With HSE06@PBE, we obtain for a sheet of Sn3SeS5 a computed bandgap of 2.18 eV.
Calculations on Ga4PAs3 (space group #115) with WC yield a computed Eg^dir of 0.675 eV. Experimentally, Ga4PAs3 (alloy, F-43m) has a band gap of 1.72 eV (film, photoluminescence).